Calculated properties

At the GGA-PBE level, Ge3 Pb3 Sn4 (Imm2, No. 44) shows a cell volume per atom of 35 Å3/atom.

At the GGA-PBEsol level, As3 Ga1 Sb2 (Imm2, No. 44) shows a cell volume per atom of 23 Å3/atom.

At the GGA-PBEsol level, cubic ferric fluoride (Pm-3m, No. 221) (biaxial ε∥ = +1.6%, (001) plane) shows a theoretical bandgap of 0.0 eV.

According to GFN1-xTB (tight binding), ordered In0.25Ga0.75P (R3m, No. 160) (biaxial ε∥ = -1.5%, (0001) plane) has a strain energy per atom of 4.901 meV/atom and a ⟨σ∥⟩ (tension positive) of -2.314 GPa.

According to WC, B1 In1 Sb2 (R3m, No. 160) (at 3 GPa) has an average DOS within approximately ±0.2 eV of the Fermi level of 0.192 states/eV per atom and an average Fermi velocity of 4.394 10⁵ m/s.

According to GGA-PBEsol, L10 NiFe (under +1.8% shear between [110] and [001]) has an average DOS within approximately ±0.2 eV of the Fermi level of 0.638 states/eV per atom, an average Fermi velocity of 4.547 10⁵ m/s, a spin polarization near EF of -31.64 %, a maximum local spin moment of 2.532 Bohr magnetons, a strain energy per atom of 1.608 meV/atom and a shearing stress of 2.641 GPa. When unstrained NiFe (alloy, Fm-3m) is measured, the ordered moment is 2.6 μB (for Fe, neutron diffuse scattering).

At the PET-OMat-S (machine-learned potential) level, ordered InP0.5As0.5 (I-42d, No. 122) shows a cell volume per atom of 28 Å3/atom.

At the GGA-PBEsol level, ZrTiS4 (P4/nbm) (remark: doubtful: the gap is so narrow that the bands may be inverted) shows a directional harmonic mean hole mass ⟨1/mh*⟩⁻¹ of 1.165 mₑ.

According to GGA-PBEsol, double perovskite Cs2AgInF6 (Fm-3m, No. 225) ([001] axis strained uniaxially by -3%) has a theoretical bandgap of 1.8 eV.

At the DFT-LDA level, rutile SnO2 (P42/mnm) (+1.5% uniaxial strain along [001]) shows a cell volume per atom of 12 Å3/atom. Experiment gives unstrained SnO2 (P42/mnm) a volume of 11.92 Å³/atom (diffraction).

According to GGA-PBE, B20 cobalt monosilicide has an arithmetic mean of the Voigt and Reuss shear moduli of 117.0 GPa, a Young's modulus (Voigt–Reuss–Hill average) of 298.2 GPa, an elastic constant C11 of 368.0 GPa, an elastic constant C44 of 121.0 GPa, a polycrystalline transverse sound velocity of 4.195 km s⁻¹ and an elastic Debye temperature θD of 627.8 K. Measurements on it find a C11 of 354.3 GPa (single crystal, 6.5 K, sound velocities), a C44 of 115.9 GPa (single crystal, 300 K) and a Debye temperature of 510 K (calorimetric).

According to GFN1-xTB (tight binding), ordered Sn0.25Si0.75 (R-3m, No. 166) (with the lattice vectors of GeSi3) has a softest optical mode frequency at q = 0 (negative if unstable) of -65.85 1/cm.

According to MEAM (force field), Fe1 Mn1 Ni6 (P4/mmm, No. 123) (biaxial ε∥ = +1.5%, (100) plane) has a strain energy per atom of 3.667 meV/atom and a ⟨σ∥⟩ (tension positive) of 3.412 GPa.

At the HSE06@PBE level, α-gallium sesquioxide (R-3c, No. 167) ((0001) plane strained biaxially by +2%, remaining dimensions unchanged) shows a theoretical minimum direct band gap of 4.003 eV. Measurements on unstrained Ga2O3 (α (corundum), R-3c) find a smallest direct gap of 5.3 eV.

At the DFT-LDA level, γ-HAlO2 (Cmc2_1, No. 36) (biaxial ε∥ = +1.6%, (010) plane) (remark: doubtful) shows a directional harmonic mean hole mass ⟨1/mh*⟩⁻¹ of 1.092 mₑ.

At the r²SCAN+rVV10 level, Se4 Sn1 Ta1 (P-6m2, No. 187) shows a cell volume per atom of 24 Å3/atom.

At the GGA-PBEsol level, GaAl3As4 (Amm2) (-3% uniaxial strain along [100]) (remark: doubtful: the k-mesh, or the interpolation on it, may be too coarse) shows a static dielectric constant ε0 of 12.

At the DFT-LDA level, CsCl-type LiPb shows a theoretical bandgap of 0.0 eV.

At the AM05 level, O8 Sc2 Ta1 V1 (I-4, No. 82) (biaxial ε∥ = -3%, (001) plane) shows a theoretical bandgap of 2.4 eV.

At the LAK level, Ni2 O1 Te1 (P2_1/m, No. 11) shows an average DOS within approximately ±0.2 eV of the Fermi level of 0.401 states/eV per atom, a spin polarization near EF of 56.83 % and a maximum local spin moment of 1.306 Bohr magnetons.

At the GGA-PBE level, hexagonal chromium disilicide shows a conduction-band effective mass of 0.84 mₑ. In the lab, it shows an electron mass of 20.2 m_e (C40, density-of-states).

According to LDA (VWN), alpha-stannous selenide (biaxial ε∥ = +2.4%, (100) plane) has a directional harmonic mean hole mass ⟨1/mh*⟩⁻¹ of 0.315 mₑ. When unstrained SnSe (orthorhombic, Pnma) is measured, the hole mass is 0.15 m_e (density-of-states).

According to GGA-PBEsol, ordered In0.5Ga0.5As0.5Sb0.5 (Pmm2, No. 25) has a formation enthalpy of -0.1 eV atom⁻¹.

According to GGA-PBEsol, an atomically thin sheet of Ge1 S4 Sb2 (remark: doubtful: the gap is so narrow that the bands may be crossed or inverted) has a theoretical bandgap of 0.1 eV.